- orthorhombic Ba<sub>3</sub>InAlSn<sub>2</sub> in Imm2: r2SCAN modulus of elasticity in shear 21.0 GPa, modulus of elasticity in tension 51.8 GPa, transverse contraction ratio 0.23, ρ<sub>calc</sub> 5.04 g/cc, incompressibility K 32.3 GPa, elastic anisotropy (universal index) 0.31
- rhombohedral BaTiO3 in R3m: r2SCAN modulus of elasticity in shear 51.6 GPa, modulus of elasticity in tension 135 GPa, transverse contraction ratio 0.30, ρ<sub>calc</sub> 5.94 g/cc, incompressibility K 114 GPa, elastic anisotropy (universal index) 8.8 [experiment: bulk modulus 124 GPa (rhombohedral perovskite, 175 K, high-pressure neutron powder diffraction); BaTiO3 (P4mm): shear modulus 38 GPa (ceramic, 298 K, about 99% dense, ultrasonic), Young's modulus 110 GPa (298 K, poled ceramic), Poisson's ratio 0.34 (ceramic, 298 K, about 99% dense, ultrasonic); BaTiO3 (phase not stated): density 5.9 g/cm³ (described as isotropic)]
- triclinic C<sub>14</sub>H<sub>18</sub>N<sub>4</sub>O<sub>4</sub>S<sub>2</sub> in P-1: r2SCAN+rVV10 modulus of elasticity in shear 5.3 GPa, modulus of elasticity in tension 14.0 GPa, transverse contraction ratio 0.32, ρ<sub>calc</sub> 1.46 g/cc, incompressibility K 12.6 GPa, elastic anisotropy (universal index) 3.0
- Sr4ZnGa2 in I4/mmm: r2SCAN modulus of elasticity in shear 18.2 GPa, modulus of elasticity in tension 44.4 GPa, transverse contraction ratio 0.22, ρ<sub>calc</sub> 3.94 g/cc, incompressibility K 26.2 GPa, elastic anisotropy (universal index) 0.04
- triclinic SrCaYBiO<sub>6</sub> in P-1: r2SCAN modulus of elasticity in shear 68.5 GPa, modulus of elasticity in tension 175 GPa, transverse contraction ratio 0.28, ρ<sub>calc</sub> 6.04 g/cc, incompressibility K 131 GPa, elastic anisotropy (universal index) 0.11
- triclinic Nb<sub>2</sub>VSe<sub>6</sub> in P-1: r2SCAN+rVV10 modulus of elasticity in shear 18.9 GPa, modulus of elasticity in tension 46.9 GPa, transverse contraction ratio 0.24, ρ<sub>calc</sub> 5.75 g/cc, incompressibility K 27.9 GPa, elastic anisotropy (universal index) 4.9
- cubic Sc<sub>3</sub>GaN in Pm-3m: r2SCAN modulus of elasticity in shear 94.9 GPa, modulus of elasticity in tension 225 GPa, transverse contraction ratio 0.18, ρ<sub>calc</sub> 4.35 g/cc, incompressibility K 119 GPa, elastic anisotropy (universal index) 0.02
- tetragonal Mg<sub>2</sub>IrAu in I4/mmm: r2SCAN modulus of elasticity in shear 59.1 GPa, modulus of elasticity in tension 154 GPa, transverse contraction ratio 0.30, ρ<sub>calc</sub> 11.5 g/cc, incompressibility K 128 GPa, elastic anisotropy (universal index) 1.3
- trigonal Hf<sub>2</sub>MoC<sub>3</sub> in P-3m1: r2SCAN modulus of elasticity in shear 207 GPa, modulus of elasticity in tension 499 GPa, transverse contraction ratio 0.20, ρ<sub>calc</sub> 11.6 g/cc, incompressibility K 280 GPa, elastic anisotropy (universal index) 0.06
- tetragonal ZrVCu<sub>2</sub>Ge<sub>4</sub> in P4mm: r2SCAN modulus of elasticity in shear 82.9 GPa, modulus of elasticity in tension 206 GPa, transverse contraction ratio 0.24, ρ<sub>calc</sub> 7.64 g/cc, incompressibility K 133 GPa, elastic anisotropy (universal index) 0.23
- orthorhombic Au<sub>5</sub>Zn in Cmmm: r2SCAN modulus of elasticity in shear 19.0 GPa, modulus of elasticity in tension 54.6 GPa, transverse contraction ratio 0.44, ρ<sub>calc</sub> 17.1 g/cc, incompressibility K 147 GPa, elastic anisotropy (universal index) 1.3
- tetragonal Mg<sub>2</sub>Ag in I4/mmm: r2SCAN modulus of elasticity in shear 30.2 GPa, modulus of elasticity in tension 76.7 GPa, transverse contraction ratio 0.27, ρ<sub>calc</sub> 4.48 g/cc, incompressibility K 54.0 GPa, elastic anisotropy (universal index) 4.1
- orthorhombic YPt<sub>2</sub>In<sub>5</sub> in Immm: r2SCAN modulus of elasticity in shear 31.7 GPa, modulus of elasticity in tension 85.7 GPa, transverse contraction ratio 0.35, ρ<sub>calc</sub> 9.84 g/cc, incompressibility K 94.8 GPa, elastic anisotropy (universal index) 0.18
- monoclinic Ca<sub>2</sub>RuSn<sub>2</sub> in C2/m: r2SCAN modulus of elasticity in shear 29.0 GPa, modulus of elasticity in tension 74.8 GPa, transverse contraction ratio 0.29, ρ<sub>calc</sub> 5.41 g/cc, incompressibility K 58.2 GPa, elastic anisotropy (universal index) 0.20
- Nb<sub>2</sub>CSb MAX phase: r2SCAN modulus of elasticity in shear 84.3 GPa, modulus of elasticity in tension 219 GPa, transverse contraction ratio 0.30, ρ<sub>calc</sub> 8.31 g/cc, incompressibility K 177 GPa, elastic anisotropy (universal index) 0.46
- Cs5Hg19 in I4/m: r2SCAN modulus of elasticity in shear 5.0 GPa, modulus of elasticity in tension 13.7 GPa, transverse contraction ratio 0.36, ρ<sub>calc</sub> 9.26 g/cc, incompressibility K 16.6 GPa, elastic anisotropy (universal index) 0.23
- orthorhombic Zr<sub>2</sub>IrPt in Pmc2<sub>1</sub>: r2SCAN modulus of elasticity in shear 47.2 GPa, modulus of elasticity in tension 130 GPa, transverse contraction ratio 0.38, ρ<sub>calc</sub> 12.6 g/cc, incompressibility K 172 GPa, elastic anisotropy (universal index) 0.85
- SnS in P212121: r2SCAN+rVV10 modulus of elasticity in shear 12.2 GPa, modulus of elasticity in tension 31.1 GPa, transverse contraction ratio 0.28, ρ<sub>calc</sub> 4.94 g/cc, incompressibility K 22.7 GPa, elastic anisotropy (universal index) 5.2 [experiment: SnS (Pnma): shear modulus 14.5 GPa (ultrasonic pulse echo), Young's modulus 39.6 GPa (ultrasonic pulse echo), Poisson's ratio 0.37 (ultrasonic pulse echo), density 5.08 g/cm³ (288 to 298 K); SnS (alpha): bulk modulus 36.6 GPa]
- monoclinic CaAu<sub>3</sub>Sn<sub>2</sub> in C2/m: r2SCAN modulus of elasticity in shear 16.4 GPa, modulus of elasticity in tension 46.1 GPa, transverse contraction ratio 0.40, ρ<sub>calc</sub> 10.9 g/cc, incompressibility K 78.0 GPa, elastic anisotropy (universal index) 1.1
- hexagonal TaV<sub>3</sub>Se<sub>8</sub> in P-6m2: r2SCAN+rVV10 modulus of elasticity in shear 25.7 GPa, modulus of elasticity in tension 64.3 GPa, transverse contraction ratio 0.25, ρ<sub>calc</sub> 6.37 g/cc, incompressibility K 33.4 GPa, elastic anisotropy (universal index) 4.1
- tetragonal LaMgAuSi<sub>2</sub> in I-4m2: r2SCAN modulus of elasticity in shear 53.2 GPa, modulus of elasticity in tension 134 GPa, transverse contraction ratio 0.26, ρ<sub>calc</sub> 6.93 g/cc, incompressibility K 92.1 GPa, elastic anisotropy (universal index) 0.13
- tetragonal BaAgIn<sub>2</sub>Ga in I4mm: r2SCAN modulus of elasticity in shear 28.6 GPa, modulus of elasticity in tension 72.2 GPa, transverse contraction ratio 0.26, ρ<sub>calc</sub> 6.92 g/cc, incompressibility K 49.7 GPa, elastic anisotropy (universal index) 0.34
- orthorhombic LaSc<sub>2</sub>Ga<sub>4</sub> in Immm: r2SCAN modulus of elasticity in shear 52.5 GPa, modulus of elasticity in tension 128 GPa, transverse contraction ratio 0.22, ρ<sub>calc</sub> 5.54 g/cc, incompressibility K 76.3 GPa, elastic anisotropy (universal index) 0.18
- orthorhombic Sr<sub>5</sub>Rh<sub>14</sub>B<sub>10</sub> in Fmmm: r2SCAN modulus of elasticity in shear 98.2 GPa, modulus of elasticity in tension 250 GPa, transverse contraction ratio 0.27, ρ<sub>calc</sub> 8.27 g/cc, incompressibility K 183 GPa, elastic anisotropy (universal index) 0.09